DFT results

LaSF (Pnma), Br substituting for F, 1 in 8
functional: HSE06 hybrid DFT
theoretical widest DOS gap near the Fermi level E_F: 3.785 eV
theoretical highest occupied to lowest unoccupied eigenvalue gap: 3.785 eV
experiment: undoped LaSF (P4/nmm): band gap = 2.8 eV (optical absorption edge)

La2Pt6PdB (R-3m), Y substituting for La, 1 in 8
functional: r2SCAN meta-GGA
density of states within about 0.4 eV of the Fermi energy: 0.508 states/eV per atom

strontium stannate (SrSnO3) (C2221), neutral O self-interstitial (O(i)), supercell size: 40 atoms
functional: DFT (PBEsol)
theoretical widest DOS gap near the Fermi level E_F: 1.778 eV
theoretical highest occupied to lowest unoccupied eigenvalue gap: 1.778 eV
experiment: undoped SrSnO3 (Pnma): band gap = 3.88 eV (powder, optical absorption edge)

GeSiC (I-4m2)
functional: r2SCAN meta-GGA
unit-cell parameter a: 3.382 Å
unit-cell edge length c: 14.66 Å
crystal density: 4.464 g/cm3
mean nearest-neighbor separation: 2.033 Å
minimum atomic pair distance r_min: 1.973 Å

NaBaIrH6 (F-43m), neutral Na on the Ir site (Na(Ir)), supercell size: 72 atoms, reference: pure elements
functional: DFT-LDA
remark: doubtful: it includes the strain energy of another functional's geometry
formation enthalpy: 7.66 eV

ordered Hf0.75Zr0.25S1.75Te0.25 (P3m1), P-on-S substitution (P(S)) (site 4 of 7), substituted fraction x = 1/28
functional: MS-B86bl
density of states within about 0.4 eV of the Fermi energy: 0.168 states/eV per atom

ordered Cd0.4Zn0.6S0.8Se0.2 (Imm2)
functional: r2SCAN meta-GGA
ΔH_f: -0.88 eV per atom

ZrS2 (P21/m), (100) surface, 4.8 Å film
functional: HISS
electron affinity (EA): 4.76 eV

ordered Rb0.5Cs0.5Au2As0.25P0.75 (C222)
functional: r2SCAN meta-GGA
remark: doubtful
refractive index at 589 nm: 3.621

Cd2Sn2BiSb3 (C2)
functional: r2SCAN meta-GGA
ΔH_f: -0.05 eV per atom

TaNi4Ga(100) slab (C2/m), thickness t = 8.5 Å
functional: r2SCAN+rVV10
vacuum work function: 4.82 eV

AgInS2 (Pmn21), As substituting for S (next to 1 Ag and 3 In), 1 in 16
functional: HSE06 hybrid DFT
density of states within about 0.4 eV of the Fermi energy: 0.107 states/eV per atom

KNa2NiO2 (I4/mmm)
functional: LDA+U
net magnetic moment μ: 0.17 μB per atom

ordered CsCuCdSe0.5S1.5 (Cm)
functional: r2SCAN meta-GGA
effective mass of electrons: 0.36 m_e

Co3Cu3S8 (R-3m), neutral S vacancy (V(S)) (next to 2 Co and 2 Cu), supercell size: 28 atoms
functional: r2SCAN+rVV10
density of states within about 0.4 eV of the Fermi energy: 0.448 states/eV per atom

Ca8As5Se (I-4), Si-on-As substitution (Si(As)) (site 1 of 2), substituted fraction x = 1/10
functional: HSE06 hybrid DFT
density of states within about 0.4 eV of the Fermi energy: 0.296 states/eV per atom